{"formula": "Rb2KPdF6", "sg": "I4/m", "case": "neutral Rb vacancy, 30-atom cell, from the pure elements", "xc": "r²SCAN", "formation energy E_f [eV]": 3.85}
{"formula": "Ca2MnI6", "sg": "R-3", "case": "sheet, 2 layers", "xc": "rVV10", "cleavage energy Ecl [J/m2]": 0.26}
{"formula": "Hf6ZnSn2", "sg": "P-62m", "xc": "GGA-PBEsol", "formation energy per atom [eV atom⁻¹]": -0.33}
{"formula": "SrAuZn3", "sg": "I4mm", "xc": "GGA-PBEsol", "mean atomic volume [Å3/atom]": 20.1}
{"formula": "WCo2Ga", "sg": "P4/mmm", "case": "neutral Co-on-W antisite, 32-atom cell, from the pure elements", "xc": "HSE06", "remark": "doubtful: it includes the strain energy of another functional's geometry", "formation energy E_f [eV]": 1.80}
{"formula": "CuAl4", "sg": "R-3m", "xc": "MS-PBEl", "calculated band-gap energy [eV]": 0.00}
{"formula": "Nb3CN2", "sg": "R32", "case": "Sb-for-Nb substitution (site 1 of 2), 1 in 24", "xc": "r²SCAN", "lattice parameter a [Å]": 5.231, "lattice parameter c [Å]": 16.59, "mean dopant–neighbour distance over the 6 closest atoms [Å]": 2.334, "relative change in volume per atom [%]": 1.235}
{"formula": "Cs2K2NiO4", "sg": "Cm", "xc": "PET-OMat-S (machine-learned potential)", "mean atomic volume [Å3/atom]": 22.9}
{"formula": "W4B3", "sg": "C2/m", "case": "(010) surface, 7.7 Å film", "xc": "HSE06", "calculated band-gap energy [eV]": 0.00}
{"formula": "Hg6SeTe5", "sg": "P2", "xc": "HSE06", "calculated largest spacing between adjacent energy levels near the Fermi level [eV]": 1.325, "calculated energy gap between occupied and unoccupied states [eV]": 1.325}
{"formula": "PbRuTeO6", "sg": "P312", "case": "(11-20) surface, 5.3 Å film", "xc": "r²SCAN", "IP [eV]": 5.95}
{"formula": "Sc4BBrCl4", "sg": "C2/m", "case": "(010) surface, 7.1 Å film", "xc": "HSEsol", "remark": "doubtful: it includes the strain energy of another functional's geometry", "surface energy σ [J/m2]": 1.00}
{"formula": "HfV3Ga2N2", "sg": "P3m1", "case": "neutral vanadium-on-Hf antisite, 32-atom cell, from the pure elements", "xc": "GGA-PBEsol", "formation energy E_f [eV]": 0.31}
{"formula": "SrAgP", "sg": "P63/mmc", "case": "Ca-for-Sr substitution, 1 in 18", "xc": "HSE06", "substitution energy [eV]": 0.19}
{"formula": "body-centered tetragonal elemental gallium", "xc": "LDA", "calculated band-gap energy [eV]": 0.00, "measured": "Ga (Cmce): band gap 0 eV (a metal, no gap)"}
{"formula": "ThRuSi3", "sg": "I4mm", "case": "(100) surface, 6.3 Å film", "xc": "MS1", "remark": "doubtful: it includes the strain energy of another functional's geometry", "surface energy σ [J/m2]": 1.53}
{"formula": "Pd4Au4Bi", "sg": "I4/mmm", "xc": "r²SCAN", "lattice parameter a [Å]": 8.763, "lattice parameter c [Å]": 4.021, "density ρ [g/cm³]": 15.30, "mean nearest-neighbour (NN) spacing [Å]": 2.860, "minimum nearest-neighbour distance [Å]": 2.850}
{"formula": "chromium selenide bromide", "sg": "P3m1", "xc": "optB86b-vdW+U", "largest atomic spin magnetic moment [μB]": 3.407}
{"formula": "InGeTe3", "sg": "P-31m", "xc": "rVV10", "elastic constant C44 [GPa]": 8.18, "Poisson's ratio (Voigt–Reuss–Hill average)": 0.291}
{"formula": "Nb5VMo6Si4", "sg": "C2", "xc": "HSE06", "calculated band-gap energy [eV]": 0.00}
{"formula": "HfBiTe", "sg": "R-3m", "case": "atomically thin sheet, 3 layers", "xc": "optB88-vdW", "work function [eV]": 4.83}
{"formula": "ScRhNiSi3", "sg": "C2/m", "case": "Ga substituting for Si (3-fold site), 1 in 24", "xc": "r2SCAN+rVV10", "mean density of states in a window of roughly ±0.4 eV centred on EF [states/eV per atom]": 0.348}
{"formula": "Si6CSn3Ge2", "sg": "C2", "xc": "GGA-PBEsol", "mean atomic volume [Å3/atom]": 21.4}
{"formula": "BiSbSe3", "sg": "Pmn21", "case": "atomically thin sheet, 1 layer", "xc": "rVV10", "remark": "doubtful", "IP [eV]": 5.48}
{"formula": "UNi2Al3", "sg": "Cmmm", "case": "neutral Al vacancy (site 2 of 2), 36-atom cell", "xc": "GGA-PBEsol", "mean density of states in a window of roughly ±0.4 eV centred on EF [states/eV per atom]": 1.191, "net magnetic moment of the simulation cell (spin only) [μB]": 0.000, "largest atomic spin magnetic moment [μB]": 1.536}
{"formula": "L1₁-ordered PtCu", "case": "Mg-for-Cu substitution, 1 in 16", "xc": "HSE06", "mean density of states in a window of roughly ±0.4 eV centred on EF [states/eV per atom]": 0.354}
{"formula": "Ru5Co2", "sg": "R-3m", "xc": "GGA-PBEsol", "remark": "without LO-TO splitting", "highest Γ-point phonon frequency [cm-1]": 269}
{"formula": "Mg3Y3PtCu2", "sg": "P-62m", "xc": "r²SCAN", "mean density of states in a window of roughly ±0.4 eV centred on EF [states/eV per atom]": 0.849}
{"formula": "rock-salt ZrN", "sg": "Fm-3m", "xc": "MS1", "mean density of states in a window of roughly ±0.4 eV centred on EF [states/eV per atom]": 0.314}
{"formula": "CrIr4", "sg": "I4/m", "xc": "HSE06", "mean density of states in a window of roughly ±0.2 eV centred on EF [states/eV per atom]": 0.700}
{"formula": "Sr2CdAs2", "sg": "Cmc21", "xc": "r²SCAN", "calculated direct gap Eg,dir [eV]": 0.970}
{"formula": "RhCu3", "sg": "I4/mmm", "case": "Fe-for-Cu substitution (site 1 of 2), 1 in 24", "xc": "r²SCAN", "substitution energy [eV]": -0.15}